Computed values

When orthorhombic NbTaO5 (space group Pmn2_1) is calculated with PBE (remark: doubtful: it includes the strain energy of another functional's geometry), the ΔH_mix relative to Ta2O5 (Pmmn) and Nb2O5 (Pmmn) is 2.224 meV/atom. We ran r2SCAN on triclinic Nb8As5P2Se (space group P1) (two dopants in close proximity) and found that its computed occupied-unoccupied gap is 0.000 eV. When a tin atom occupying an indium lattice site in rhombohedral AlInO3 (space group R32) (25% Sn substitution) is calculated with PBEsol, the computed width of the largest electronic gap close to EF is 2.060 eV and the computed occupied-unoccupied gap is 0.000 eV. When a neutral Zr vacancy in Zr2Ag (space group I4/mmm) (27-atom cell) is calculated with PBE, the mean outward relaxation of the nearest neighbours around the defect is -0.047 Å and the max. displacement of host atoms is 0.149 Å. We ran PBE+D3(BJ) on an arsenic atom occupying a selenium lattice site in trigonal WTaS3Se (space group P3m1) (1 out of 4) (remark: doubtful) and found that its electronic DOS in a window of about ±0.4 eV centered on the Fermi energy is 0.492 states/eV per atom. We ran PBE on Ta substituting for Mo in MoSiC2 (space group R3m) (14.3% Ta) and found that its unit-cell parameter a is 3.131 Å, its c lattice constant is 16.72 Å, its average bond length at the dopant site (4 nearest neighbors) is 2.119 Å and its per-atom volume change ΔV/V0 is 0.764 %. When trigonal Cd2BaSb2 (space group P-3m1) is calculated with PBEsol, the volume is 31.3 Å3/atom. When HgTe (F-43m) is measured, the electron affinity is 5.5 eV. When the (10-10) surface of wurtzite mercury telluride (film thickness 8.0 Å) is calculated with PBEsol, the CBM depth below vacuum is 4.21 eV. We ran r2SCAN on a hafnium atom occupying a zirconium lattice site in C15 V2Zr (1 out of 8) and found that its unit-cell parameter a is 7.331 Å, its average bond length at the dopant site (16 nearest neighbors) is 3.049 Å and its per-atom volume change ΔV/V0 is -0.185 %. We ran PET-MAD-S 1.6 (machine-learned potential) on Hf2Zr3TaN6 (space group P3m1) and found that its bulk modulus is 225 GPa. We ran PBEsol on the (010) surface of monoclinic SnZnHf4 (space group C2/m) (film thickness 3.6 Å) and found that its work function is 3.67 eV. When Ta substituting for Nb (next to 4 S and 2 Se) in NbWSSe3 (space group Pmm2) (1 in 4) is calculated with PET-OMat-S (machine-learned potential) (remark: doubtful: it includes the strain energy of another functional's geometry), the substitution energy is 0.09 eV. When the (0001) surface of trigonal AlCoW (space group P3_112) (film thickness 6.4 Å) is calculated with PET-MAD-S 1.6 (machine-learned potential), the surface energy σ is 1.92 J/m2. Experiment gives Cu (Fm-3m) a mean surface energy of 1.65 J/m² (solid-vapour). When the (111) surface of fcc copper (film thickness 12.6 Å) is calculated with PBE, the surface energy σ is 1.30 J/m2. Measurements on GeSe (orthorhombic (GeS-type, Pnma)) find an ionisation energy of 5.47 eV (photoemission). When a freestanding sheet of α-germanium selenide (space group Pnma) (2-layer slab) is calculated with PBE0@PBE, the ionization potential (IP) is 5.13 eV. When Na5MgAg2O4 (space group P1) (middle pair) is calculated with PBEsol, the computed width of the largest electronic gap close to EF is 1.152 eV and the computed occupied-unoccupied gap is 1.152 eV.